Computed values

[GGA-PBEsol] TiMoCN in R3m: average volume per atom = 9.9 Å³/atom
[MACE-MPA-0 (machine-learned potential)] Tl2HI in P4/mmm, at 1 gigapascals: average volume per atom = 29.0 Å³/atom
[MACE-MPA-0 (machine-learned potential)] Heusler VFe2Al: average volume per atom = 11.7 Å³/atom
[PET-OMat-S (machine-learned potential)] Ga2Al2SbAs3 in Cm: average volume per atom = 25.1 Å³/atom
[MACE-MPA-0 (machine-learned potential)] TaVSe5 in I4mm: average volume per atom = 37.4 Å³/atom
[MACE-MPA-0 (machine-learned potential)] Pb2BiNbO6 in P4/mmm: average volume per atom = 15.7 Å³/atom
[DFT-LDA] NiAl in C2/m: average volume per atom = 11.8 Å³/atom; vs measured: NiAl (Pm-3m): volume = 11.96 Å³/atom (diffraction)
[GGA-PBEsol] CoWP in Pnma, uniaxial strain ε = +0.5% along [010]: average volume per atom = 11.9 Å³/atom
[r²SCAN] Sc4InAlN6 in C2/m, uniaxial strain ε = +1% along [001]: average volume per atom = 11.2 Å³/atom
[revPBE] InAl2N3 in I-4m2: average volume per atom = 12.5 Å³/atom
[SevenNet-l3i5 (machine-learned potential)] Zr2HfSiO8 in Cmmm: average volume per atom = 11.7 Å³/atom
[PET-OMAD-S (machine-learned potential)] ferroelectric LiTaO3: average volume per atom = 10.5 Å³/atom; vs measured: volume = 10.57 Å³/atom (293 K, diffraction)